First-principles data

Within r2SCAN, a neutral nitrogen vacancy (site 1 of 3) in TiZrHfN3 in Imm2, orthorhombic (30-atom cell) is found to have an average DOS within approximately ±0.4 eV of the Fermi level of 0.388 states/eV per atom. Ti3VAl2C2 in P3m1 was studied in SCAN, where its average DOS within approximately ±0.4 eV of the Fermi level equals 0.416 states/eV per atom. In substituting for Sn in AgCu2Sn in Pmn21 (1 in 8) was studied in PBEsol, where its average DOS within approximately ±0.4 eV of the Fermi level equals 0.271 states/eV per atom. Within PBEsol, TaHf3C4 in P4/mmm, tetragonal is found to have an average DOS within approximately ±0.4 eV of the Fermi level of 0.206 states/eV per atom. Within r2SCAN, ordered In0.8Ga0.2Sb in R3m, rhombohedral (remark: doubtful) is found to have an average DOS within approximately ±0.4 eV of the Fermi level of 0.021 states/eV per atom. Nb2CSn MAX phase was studied in SCAN, where its average DOS within approximately ±0.4 eV of the Fermi level equals 0.460 states/eV per atom. A neutral nickel vacancy (next to 6 Fe and 6 Ni) in FeNi in Fmmm, orthorhombic (32-atom cell) was studied in r2SCAN, where its average DOS within approximately ±0.4 eV of the Fermi level equals 0.732 states/eV per atom, its degree of spin polarisation around E_F equals -62.38 %, its M_tot per cell equals 54.8 μ_B and its maximum site-projected spin moment equals 2.984 μ_B. Nb substituting for Zr in Hf3Zr2N5 in C2/m (1 in 6) was studied in PBE, where its average DOS within approximately ±0.4 eV of the Fermi level equals 0.333 states/eV per atom. Al12Hf3Sc in P4mm, tetragonal was studied in PBE, where its average DOS within approximately ±0.4 eV of the Fermi level equals 0.289 states/eV per atom. A neutral yttrium vacancy in Ga3Y in P6_3/mmc, hexagonal (24-atom cell) was studied in PBEsol, where its average DOS within approximately ±0.4 eV of the Fermi level equals 0.392 states/eV per atom. Within PBEsol, Sn2AlGaMn2 in P4mm, tetragonal is found to have an average DOS within approximately ±0.4 eV of the Fermi level of 0.600 states/eV per atom, a degree of spin polarisation around E_F of -15.58 % and a maximum site-projected spin moment of 2.205 μ_B. gamma-Ni was studied in PBE, where its average DOS within approximately ±0.4 eV of the Fermi level equals 1.490 states/eV per atom, its degree of spin polarisation around E_F equals -66.21 % and its maximum site-projected spin moment equals 0.665 μ_B. Measurements on it find an ordered moment of 0.62 μB (for Ni, neutron scattering).